Simulation summary

PBEsol gives TiAuCuZn (F-43m) a heat of formation of -0.28 eV per atom.

WC gives InAlBP3 (Cm) an electron effective mass m* of 0.34 mₑ.

As measured, unstrained KTaO3 (Pm-3m) has a band gap of 3.6 eV (powder, diffuse reflectance absorption spectroscopy). HSEsol gives KTaO3 (Pm-3m) (+2.4% shear strain between [001] and [110]) a computed band gap Eg of 3.49 eV.

WC predicts that LaO2 (Immm) has a computed band gap Eg of 2.84 eV.

TM predicts that monoclinic ZrHfY4N6 (C2/m) (-3.6% equibiaxial strain in (001)) has a density of states N(E) averaged over approximately EF ± 0.4 eV of 0.186 states/eV per atom.

LDA predicts that tetragonal AgK5O2Po (P4/mmm) has a Debye temperature from elastic constants of 203.3 K.

PET-MAD-S 1.6 (machine-learned potential) gives tetragonal Rb2AsCl5 (I4mm) a Hill shear modulus of 9.37 GPa, a VRH-averaged elastic modulus E of 23.11 GPa, a single-crystal elastic constant C11 of 26.65 GPa, a single-crystal elastic constant C12 of 10.41 GPa, a single-crystal elastic constant C13 of 8.61 GPa and a single-crystal elastic constant C33 of 22.16 GPa.

r2SCAN+D3(BJ)-ATM gives trigonal ZnAuLaP2 (P3m1) a mean atomic volume of 20.6 Å³/atom.

SevenNet-0+D3(BJ) (machine-learned potential) gives monoclinic Cd2Cs2SSe2 (C2/m) (-1% equibiaxial strain in (100)) an elastic strain energy of 0.709 meV/atom and a direction-averaged in-plane stress σip (positive for tension) of -0.345 GPa.

TM gives AgZn2InSe4 (I-42m) a computed minimum vertical band gap of 0.723 eV.

HSE06 gives monoclinic RhInLi2O4 (P2/m) a heat of formation of -1.56 eV per atom.

LDA gives rhombohedral Te2Se (R3m) (under 1 GPa pressure) a mean atomic volume of 28.0 Å³/atom.